At the PBE level, Rb₂SrPbBr₆ (space group P2₁/c, No. 14) shows a unit-cell parameter a of 11.63 Å, a unit-cell parameter b of 8.093 Å, a lattice parameter c of 8.489 Å, a crystallographic density D_x of 3.929 g/cm3, a mean nearest-neighbour distance of 3.140 Å and a conventional unit-cell parameter β of 90.48 degrees. According to PBE, PdIn (space group Pm-3m, No. 221) has a cell volume per atom of 18.1 Å³ per atom. According to PBEsol, tetragonal LaC₂ (ε = +1.6% along [001], all other strain components zero) has a lowest zone-centre optic mode frequency (negative when imaginary) of 293.3 cm-1. At the LDA level, MoAl₂ (space group Fm-3m, No. 225) (remark: doubtful) shows an E_form of 0.52 eV per atom. According to PBE+D3(BJ), Sn₄Se₅S₃ (space group P3m1, No. 156) has a reciprocal of the direction-averaged inverse hole effective mass of 0.762 m_0 and a total energy with respect to the Cm configuration with 58% unlike-atom pairs of 3.277 meV/atom. According to PBE+D3(BJ), w-BN has a lowest zone-centre optic mode frequency (negative when imaginary) of 473.3 cm-1 and a mean high-frequency relative permittivity of 4.608. Experimentally, BN (zincblende, F-43m) has an electronic permittivity of 4.46 (300 K). At the PET-MAD-S 1.6 (machine-learned potential) level, AgCu₂Au (space group P3m1, No. 156) (+2.4% equibiaxial strain in (10-10)) shows a cell volume per atom of 15.2 Å³ per atom. At the LDA level, Cd₂AsBr (space group P-6m2, No. 187) (in the unit cell of Cd₂AsI) shows a density of states N(E) averaged over approximately E_F ± 0.2 eV of 0.300 states/eV per atom and a mean magnitude of the group velocity on the Fermi surface of 4.512 10⁵ m/s. At the RPBE level, Li₈Te₃O (space group Pm-3m, No. 221) shows a cell volume per atom of 19.6 Å³ per atom. According to PBEsol, Ta₃Al₃C₅ (space group P6₃/mmc, No. 194) (-0.5% axial strain in the [1-100] direction) has a unit-cell parameter a of 3.231 Å, a lattice parameter c of 26.71 Å, a crystallographic density D_x of 9.379 g/cm3, a mean nearest-neighbour distance of 2.077 Å, a shortest Al–neighbor distance in the first coordination shell of 1.868 Å and a longest Al bond length in the first coordination shell of 2.039 Å. At the LDA (VWN) level, Sn₂Ge₂SSe₃ (space group Pm, No. 6) (remark: doubtful) shows a conduction-band effective mass of 0.22 m_0. According to PBEsol, Na₆GaAlF₁₂ (space group R-3m, No. 166) has a cell volume per atom of 12.9 Å³ per atom. According to r2SCAN, AlB2-type HoB₂ has a cell volume per atom of 11.8 Å³ per atom. Measurements on it find a volume of 11.85 Å³/atom (diffraction). At the HSE06@PBE level, Ba₂Hf₂N₃F₃ (space group P-4m2, No. 115) shows a computed minimum direct band gap of 3.563 eV. According to PBE, Li2TaNbO6 (space group R3) (+2.4% shear strain between [0001] and [1-100]) (remark: doubtful) has a reciprocal of the direction-averaged inverse hole effective mass of 1.849 m_0. According to PBEsol, SrPbNb2O6 (space group P4/mmm) (+2% uniaxial strain along [001]) has a density of states N(E) averaged over approximately E_F ± 0.2 eV of 0.306 states/eV per atom.